DFT results

Task: estimate the r2SCAN meta-GGA result for YSc2Al3N6 (space group Cm) (remark: doubtful: it includes the strain energy of another functional's geometry).
Answer: formation energy per atom -1.6 eV atom⁻¹

Q: What does GGA-PBEsol give for TiTa2NbC4 (space group Cmmm)?
A: The average volume per atom is 11 Å^3/atom.

Task: estimate the MACE-MPA-0 (machine-learned potential) result for PaN (space group P63mc).
Answer: GH 32.44 GPa, VRH Young's modulus 88.25 GPa, relative energy (rocksalt phase = 0) 558.8 meV/atom, VRH Poisson's ratio 0.360, polycrystalline longitudinal sound velocity 3.710 km/s and isotropic aggregate VS 1.735 km/s

Q: What does GGA-PBEsol give for gamma-lithium beryllium silicate (-1.5% biaxial strain parallel to (001), zero out-of-plane strain)?
A: The hole effective mass (harmonic mean over directions) is 2.086 m₀, the elastic strain energy is 3.530 meV/atom and the mean biaxial stress (tension positive) is -3.655 GPa.

Q: What does PET-OMat-S (machine-learned potential) give for magnesia?
A: The polycrystalline longitudinal sound velocity is 9.420 km/s, the isotropic aggregate VS is 5.795 km/s and the Debye temperature from elastic constants is 894.5 K.
As measured, MgO (Fm-3m) has a longitudinal speed of sound of 9.5 km/s (298 K), a transverse speed of sound of 6.01 km/s (periclase) and a Debye temperature of 945 K (300 K, from elastic constants).

Task: estimate the SCAN result for titania (space group P3_121) (+1.5% [0001] uniaxial strain) (remark: doubtful: it includes the strain energy of another functional's geometry).
Answer: elastic strain energy 1.394 meV/atom

Task: estimate the SevenNet-0 (machine-learned potential) result for SmFe2Pb2 (space group I4/mmm) (remark: without LO-TO splitting).
Answer: top zone-centre optical mode 244 cm-1

Task: estimate the GGA-PBE result for PtNi3Si4 (space group Pm).
Answer: shortest center-to-vertex distance in the Ni coordination polyhedron 2.263 Å and longest Ni–neighbour distance in the first coordination sphere 2.797 Å

Q: What does PET-OMAD-S (machine-learned potential) give for InGaAs2 (space group P3m1)?
A: The C44 is 25.48 GPa, the VRH Poisson's ratio is 0.285, the empirically predicted hardness HV is 4.429 GPa, the polycrystalline longitudinal sound velocity is 4.231 km/s, the isotropic aggregate VS is 2.321 km/s and the Debye temperature from elastic constants is 261.8 K.

Task: estimate the PET-MAD-S 1.6 (machine-learned potential) result for Al3SbAs2 (space group I-4m2).
Answer: formation energy per atom -0.5 eV atom⁻¹

Q: What does MS2 give for GaBN2 (space group R3m) (at a pressure of 20 GPa)?
A: The me* is 0.43 m₀.

Q: What does DFT-LDA give for Ruddlesden–Popper KLaTiO4 (biaxial ε∥ = +1.6%, (001) plane)?
A: The me* is 0.78 m₀.

Task: estimate the MACE-MPA-0 (machine-learned potential) result for cubic zinc sulphide.
Answer: average volume per atom 20 Å^3/atom
In experiments on it, the volume is 20.51 Å³/atom (diffraction).

Task: estimate the GGA-PBE result for Tb3Co8Sn4 (space group P6_3mc).
Answer: formation energy per atom -0.3 eV atom⁻¹

Task: estimate the GGA-PBE result for Au4InSn (space group C2).
Answer: D(E) averaged from about 0.2 eV below to about 0.2 eV above EF 0.310 states/eV per atom

Q: What does MACE-MPA-0 (machine-learned potential) give for tetragonal BaTiO3 (space group P4mm) (+0.5% uniaxial strain along [001]) (remark: without LO-TO splitting)?
A: The top zone-centre optical mode is 560 cm-1.
In the lab, unstrained BaTiO3 (P4mm) shows a highest zone-centre phonon of 515 cm⁻¹ (single crystal, Raman).